First-principles data

crystal	space group	case	functional	remark	result	expt.
Zn3CdSe3Te	P3m1	-0.75% strain applied along the [11-20] axis	r2SCAN meta-GGA	without LO-TO splitting	maximum zone-center phonon frequency (no LO-TO splitting) 226 cm⁻¹	-
AlGa7S8	P3m1	-	PET-MAD-S 1.6+D3(BJ) (machine-learned potential)	-	V/N 21.4 Å³ per atom	-
W2P3	P-6m2	-	vdW-DF	-	formation energy from the elements -0.29 eV/atom	-
Al2TeS4	C2/m	on the lattice of Ga2TeS4	RS-DDH+SOC	-	calculated band gap Eg 2.75 eV	-
EuMg2As2	P-3m1	(0001) biaxial strain, ε = -1%	HSE06 hybrid DFT	-	maximum atom-resolved spin moment 6.967 Bohr magnetons; energy relative to the unstrained structure 1.936 meV per atom; mean in-plane normal stress in the tension-positive convention -1.278 GPa	-
Cd2RaSb2	P-3m1	-	HISS+SOC	-	calculated Eg (direct) 0.512 eV	-
barium disilicide	P6/mmm	-0.5% strain applied along the [11-20] axis	MACE-MPA-0 (machine-learned potential)	without LO-TO splitting	maximum zone-center phonon frequency (no LO-TO splitting) 309 cm⁻¹	BaSi2 (orthorhombic, Pnma): highest zone-centre phonon = 486 cm⁻¹ (film, Raman microscopy)
CoMgGe	P4/nmm	-	DFT-LDA	-	V/N 14.7 Å³ per atom	-
Pd2ZrMg	P4/mmm	-	GGA-PBEsol	-	ρ0λ within the basal plane 9.170 10⁻¹⁶ Ω m²; c-axis resistivity scaling figure of merit (ρ0λ) 8.765 10⁻¹⁶ Ω m²	-
H3BOF4	P-1	-	HSE06+D3(BJ)	-	calculated Eg (direct) 10.16 eV	-
Au3Sc2Ca	P4/mmm	-	r2SCAN meta-GGA	-	lowest Γ-point phonon frequency excluding acoustic modes (imaginary reported as negative) 48.72 cm⁻¹	-
Al2GaScN4	P4mm	4 GPa	DFT-LDA	-	calculated Eg (direct) 0.609 eV	-
trigonal Se	P3121	+0.8% biaxial strain in the (11-20) plane	HSE06+D3(BJ)	-	calculated band gap Eg 1.54 eV	unstrained Se (P3121): band gap = 1.85 eV (300 K)
La2AuNi2	Immm	-	GGA-PBEsol	-	formation energy from the elements -0.47 eV/atom	-
Tl3In2Cl2Br3	Cm	+2.4% biaxial strain in the (001) plane, other dimensions held	DFT-LDA	-	energy relative to the unstrained structure 6.613 meV per atom; mean in-plane normal stress in the tension-positive convention 1.298 GPa	-
ScPSe	I4/mmm	-	HSE06 hybrid DFT	-	calculated band gap Eg 0.00 eV	-
Zn2Cd2S3Se	Cmm2	+2.4% strain applied along the [010] axis	BEEF-vdW	-	V/N 24.5 Å³ per atom	-
Zn3MgS4	P-4m2	-	AM05	doubtful: it includes the strain energy of another functional's geometry	formation energy from the elements -0.89 eV/atom	-
SnPt2AgSr	I-4m2	-	GGA-PBEsol	-	V/N 21.6 Å³ per atom	-
SnGe2Si2	Imm2	-	GGA-PBEsol	-	formation energy from the elements 0.08 eV/atom	-
ZnAg5	Pmmm	-	r2SCAN meta-GGA	-	electronic DOS in a window of about ±0.2 eV centered on the Fermi energy 0.234 states/eV per atom	-
zircon-type yttrium arsenate	I41/amd	-	SCAN0	-	calculated band gap Eg 7.06 eV	-
HgAg2SiOTe3	Cm	-	GGA-PBEsol	doubtful: the gap is so narrow that the bands may be inverted	directional harmonic mean hole mass ⟨1/mh*⟩⁻¹ 0.311 m0	-
TaHfCS	P-6m2	-	PET-MAD-S 1.6 (machine-learned potential)	-	elastic constant C44 134.1 GPa; ν (Hill average) 0.240; polycrystalline longitudinal sound velocity 5.335 km s⁻¹; isotropic aggregate VS 3.120 km s⁻¹; Debye temperature (elastic) 425.6 K	-
Au5Rh3Ta4	Cm	-	r2SCAN+D3(BJ)-ATM	-	formation energy from the elements -0.21 eV/atom	-
SbNTe	P21/c	(001) biaxial strain, ε = +1%	DD-RSH-CAM+SOC	doubtful: the cells may differ in a second way, such as a distortion that only some of them made, so their differences needn't come from the stated change	calculated Eg (direct) 1.383 eV	-
InAuSTe	I212121	cell parameters taken from AgInSTe	MACE-MPA-0+D3(BJ) (machine-learned potential)	without LO-TO splitting	maximum zone-center phonon frequency (no LO-TO splitting) 273 cm⁻¹	-
low quartz (silica)	-	strained +4.5% in shear between [1-100] and [0001]	GGA-PBEsol	-	lowest Γ-point phonon frequency excluding acoustic modes (imaginary reported as negative) 115.1 cm⁻¹	-
MoTi	Imma	-	MACE-MPA-0 (machine-learned potential)	-	V/N 16.0 Å³ per atom	-
TeCl3	Cm	4 GPa	rVV10	-	V/N 25.1 Å³ per atom	-
Ba4Se3Te	I4/mmm	-	r2SCAN+D3(BJ)	without LO-TO splitting	maximum zone-center phonon frequency (no LO-TO splitting) 135 cm⁻¹	-
InIr2Sc3	P4/mmm	-	r2SCAN meta-GGA	-	V/N 18.7 Å³ per atom	-